First-principles data

formula; space group; case; functional; remark; result; expt.
SrMnF6; R-3m; -; PBEsol; -; lowest optical phonon frequency at Γ (imaginary shown as negative) -29.72 cm-1; -
rock salt silver monochloride; -; uniaxial strain ε = -0.8% along [111]; r2SCAN; -; "a-axis length 5.544 Å; density 5.588 g cm⁻³; average distance from each atom to its closest neighbor 2.772 Å; shortest Cl nearest-neighbour distance 2.772 Å; longest Cl–X distance (X = first-shell neighbor) 2.772 Å; avg. transverse strain ε_T 0.357 %"; "unstrained AgCl (Fm-3m): a = 5.55 Å; unstrained AgCl (cerargyrite, Fm-3m): density = 5.56 g/cm³ (given as specific gravity)"
Ga3 In1 N4; R3m; -; HISS; -; theoretical smallest direct gap 2.477 eV; Ga3 In1 N4 (alloy, P63mc): band gap = 2.55 eV (film, 105 nm, 295 K, optical transmission)
Pd5 Ru1 Si4 Ta2; I4/mmm; -; PET-MAD-S 1.6 (machine-learned potential); doubtful: the cell and its end members may not have kept one structure; E_mix (ref. TaRu₃Si₂ and TaPd₃Si₂, both P4/mmm) 19.99 meV per atom; -
Fe1 Sc5 Se6; P-31m; -; HSE06; not the ground state; cell volume per atom 20.2 Å^3/atom; -
Fe3Ti2Si; P-3m1; -; PBEsol+DMFT; -; "largest long-lived d-shell local moment in the paramagnetic state 0.047 μB; maximum short-time (τ = 0) d-shell moment 1.628 μB"; -
Ba1 S1 Se2; P-42₁m; uniaxial strain ε = -2% along [100]; rSCAN; -; "ΔE vs. the undeformed cell 1.129 meV per atom; tension-positive uniaxial stress -0.643 GPa"; -
Au1 Ca4 Cu1; I422; -; PBEsol; without LO-TO splitting; top zone-centre optical mode 194 cm-1; -
Al2 As3 B3 Sb2; Imm2; P = 16 GPa; PBEsol; without LO-TO splitting; top zone-centre optical mode 688 cm-1; -
Ge3 Si7; Imm2; -; SevenNet-l3i5 (machine-learned potential); -; lowest optical phonon frequency at Γ (imaginary shown as negative) 74.28 cm-1; -
CaBaSe2; R-3m; -; HSE06+BSE; -; refractive index at 589 nm including excitonic effects 2.607; -
Au1 H2 Li1; R-3m; -; LDA; -; formation energy -0.33 eV per atom; -